1. Sn2GeSi (Cm, No. 8), uniaxial [100] strain of +1.6%: DFT (PBE) volume 29 Å³ per atom
2. WSbI (P-6m2, No. 187): rev-vdW-DF2 volume 24 Å³ per atom
3. PdIr (P-3m1, No. 164): DFT (PBEsol) volume 14 Å³ per atom
4. TaWMoRu (F-43m): AM05 volume 15 Å³ per atom
5. NaMg2BO3F2 (R32, No. 155), at 5 GPa: DFT (PBEsol) volume 11 Å³ per atom
6. CuAuO2 (R-3m, No. 166), at 6 GPa: PET-OMat-S (machine-learned potential) volume 12 Å³ per atom
7. Ta3VN4O4 (Cm, No. 8), uniaxial [010] strain of -3%: SevenNet-l3i5+D3(BJ) (machine-learned potential) volume 13 Å³ per atom
8. AgCuVO3 (Pnna): PBE+U volume 12 Å³ per atom
9. Cd5S3Se2 (R3m, No. 160): PET-MAD-S 1.6 (machine-learned potential) volume 27 Å³ per atom
10. ScCuS2 (P3m1, No. 156), uniaxial [0001] strain of -2.4%: DFT (PBEsol) volume 17 Å³ per atom; vs expt.: unstrained ScCuS2 (P3m1): volume 18.40 Å³/atom (diffraction)
11. SiCO4 (P21, No. 4): DFT (r2SCAN) volume 11 Å³ per atom
12. Sn3SiO8 (R-3, No. 148): PET-OMat-S+D3(BJ) (machine-learned potential) volume 10 Å³ per atom
13. In2GaAl3P6 (P3m1, No. 156): GFN1-xTB (tight binding) volume 23 Å³ per atom
14. WMoAl10 (P312, No. 149), at 8 GPa: DFT (PBE) volume 15 Å³ per atom
15. InBAl2N4 (P-42m, No. 111): DFT (PBEsol) volume 10 Å³ per atom
16. W6Ir5Pt (Pmm2): PET-OMat-S (machine-learned potential) volume 15 Å³ per atom
17. antifluorite Li2S (Fm-3m), +3.6% biaxial strain in the (110) plane: DFT (PBE) volume 16 Å³ per atom; vs expt.: unstrained Li2S (Fm-3m): volume 15.62 Å³/atom (diffraction)
18. Mn6GeSi (P4/mmm): PET-OMat-S (machine-learned potential) (remark: not the ground state) volume 12 Å³ per atom
19. Sc2InGaO6 (Cm, No. 8), uniaxial [010] strain of +0.75%: DFT (PBE) volume 13 Å³ per atom
20. V2Ir2O7 (Fd-3m, No. 227): PBE+U volume 11 Å³ per atom
21. CoAuIn4 (R-3m, No. 166), (10-10) plane strained biaxially by -1.2%: DFT (PBE) volume 22 Å³ per atom
22. wurtzite AlSb (P63mc): r2SCAN+D3(BJ) volume 29 Å³ per atom; vs expt.: AlSb (F-43m): volume 28.86 Å³/atom (diffraction)
23. WMo3S8 (Pmm2): rev-vdW-DF2 volume 18 Å³ per atom
24. LuLaTe6 (Amm2, No. 38), uniaxial [100] strain of -1.2%: PBE+D3(BJ) volume 30 Å³ per atom